Q: What does r2SCAN+D4 give for zincite (zinc(II) oxide) ((101̄0) biaxial strain, ε = -2.4%)?
A: The strain-induced change in total energy is 7.577 meV per atom and the direction-averaged in-plane stress σ_ip (positive for tension) is -4.249 GPa.

As measured, unstrained LiO (P63/mmc) has a highest zone-centre phonon of 790 cm⁻¹ (powder, Raman).
Q: What does PET-OMat-S (machine-learned potential) give for LiO (lithium peroxide) (P4₂/mnm) (-1.6% axial strain in the [100] direction) (remark: without LO-TO splitting)?
A: The top zone-centre optical mode is 842 cm-1.

Task: estimate the DSH result for GaAl₃P₂Sb₂ (P4̄m2) (-1% axial strain in the [001] direction).
Answer: calculated smallest direct gap 1.585 eV

Q: What does DFT-r2SCAN give for Si2SeO3 (C2) (remark: doubtful: two programs disagree under PBEsol)?
A: The κ_l,avg (300 K) is 8.906 W/(m K) and the mean phonon thermal conductivity κ_ph at room temperature, excluding phonon-isotope scattering is 9.012 W/(m K).

Task: estimate the HISS result for BaRaPdO3 (C2/c) (remark: doubtful: the cell and its end members may not have kept one structure).
Answer: mixing energy relative to Ra₂PdO₃ and Ba₂PdO₃ in the Immm structure 5.637 meV per atom

Q: What does GW (G₀W₀@r2SCAN) give for In₂Al₂As₃Sb (Pmm2)?
A: The calculated smallest direct gap is 1.182 eV.

Task: estimate the r2SCAN+D3(BJ) result for InGaSb₂Se₂ (Pm).
Answer: V/N 31.3 Å³/atom

Q: What does BEEF-vdW give for GeSi₆C (R3m) (+2.4% axial strain in the [11̄00] direction)?
A: The calculated band gap E_g is 0.00 eV.

Task: estimate the r2SCAN+SOC result for CsCl-type cobalt monosilicide (Pm3̄m).
Answer: calculated band gap E_g 0.00 eV

When unstrained AgCNS (Pnnm) is measured, the volume is 20.16 Å³/atom (diffraction).
Task: estimate the DFT-r2SCAN result for AgCNS (Pnnm) (+0.75% biaxial strain in the (001) plane).
Answer: V/N 20.3 Å³/atom

Task: estimate the DFT-r2SCAN result for Cd₄SeTe₃ (Pm) (remark: without LO-TO splitting).
Answer: top zone-centre optical mode 171 cm-1

Task: estimate the PET-MAD-S 1.6 (machine-learned potential) result for In₄Al₂N₅Sb (P3m1).
Answer: formation energy per atom -0.27 eV/atom

Q: What does DFT-HSE06 give for Y₃Pd₂Cu (P4/mmm)?
A: The calculated band gap E_g is 0.00 eV.

Task: estimate the DFT-r2SCAN result for MgZr2C (P63/mmc).
Answer: V/N 19.1 Å³/atom

Q: What does DFT-r2SCAN give for MnFe2Pt3 (P4/mmm) (remark: not the ground state)?
A: The minimum optical phonon frequency ω_min at the Γ point (imaginary modes negative) is 68.29 cm-1.

Task: estimate the DFT-r2SCAN result for SrMg₅Bi₄ (P3̄m1).
Answer: elastic-constant Debye temperature T_D 189.1 K

Q: What does DFT-PBEsol give for Cs₂PdH₃Cl (Amm2)?
A: The hole eff. mass (directional harmonic avg.) is 1.112 mₑ, the isotropic shear modulus μ (Hill approximation) is 7.10 GPa, the polycrystalline Young's modulus (Hill) is 16.85 GPa, the Poisson's ratio ν_H in the Hill approximation is 0.187 and the speed of sound (longitudinal, polycrystalline) is 2.136 km/s.

Task: estimate the PET-OMat-S+D3(BJ) (machine-learned potential) result for Cd3ZnSTe3 (R3m) (-1.5% biaxial strain in the (11-20) plane).
Answer: strain-induced change in total energy 3.060 meV per atom and direction-averaged in-plane stress σ_ip (positive for tension) -1.085 GPa

Task: estimate the DFT-HSE06 result for AlNbO₄ (aluminium niobate) (I4̄m2) ((001) biaxial strain, ε = +1%).
Answer: calculated band gap E_g 3.05 eV

Task: estimate the DFT-r2SCAN result for FePt₂Ni (P4/mmm) (-1.5% axial strain in the [001] direction) (remark: without LO-TO splitting).
Answer: top zone-centre optical mode 235 cm-1

In the lab, Cu3Sn (phase not stated) shows a density of 8.9 g/cm³ (298 K).
Task: estimate the DFT-r2SCAN result for Cu₃Sn (P6₃/mmc).
Answer: a-axis length 5.536 Å, lattice parameter c 4.240 Å, ρ 9.129 g/cm^3 and ⟨d_NN⟩ 2.610 Å

Task: estimate the DFT-HSE06 result for K₃TlF₄ (Pm3̄m).
Answer: calculated band gap E_g 4.69 eV

Task: estimate the HSEsol result for LuWO₄ (P2/c) (remark: doubtful: the run may have ended in a false, metastable or unconverged electronic or spin state).
Answer: calculated band gap E_g 0.00 eV

Task: estimate the DFT (LDA) result for V₃Cr (Immm).
Answer: density of states N(E) averaged over approximately E_F ± 0.2 eV 1.244 states/eV per atom and average v_F 3.261 10⁵ m/s